Computed values

With DFT (LDA), we obtain for Al4S3Se3 in P2/m a calculated band gap of 0.46 eV.

With DFT (r2SCAN), we obtain for rhombohedral sodium niobate in R3c an elastic stiffness constant C44 of 40.99 GPa, a Poisson's ratio ν_H in the Hill approximation of 0.307, a speed of sound (longitudinal, polycrystalline) of 6.450 km s⁻¹, a S-wave velocity of the polycrystalline material of 3.405 km s⁻¹ and a Debye temperature derived from elastic moduli of 495.4 K.

Calculations on Nb2CN in P3m1 with DFT (r2SCAN) yield an atomic volume of 13.9 Å³ per atom.

With DFT-PBE, we obtain for NaBaZrBiO6 in F-43m (biaxial ε_∥ = -2.4%, (001) plane) an atomic volume of 14.2 Å³ per atom.

Calculations on ordered In1.5Ga0.5O3 in R32 (biaxial ε_∥ = +2.25%, (10-10) plane) with PET-OMat-S (machine-learned potential) yield an atomic volume of 12.8 Å³ per atom.

Calculations on Li2InPb in Fm-3m with PBE+D3 yield a D(E) averaged from about 0.2 eV below to about 0.2 eV above E_F of 0.335 states/eV per atom.

In the lab, NbZn3 (Pm-3m) shows a volume of 15.22 Å³/atom (diffraction). With DFT-PBEsol, we obtain for L12 NbZn3 an atomic volume of 14.6 Å³ per atom.

With PET-OMat-S (machine-learned potential), we obtain for ordered InP0.25As0.25Sb0.5 in Pm a ΔH_f of -0.15 eV/atom.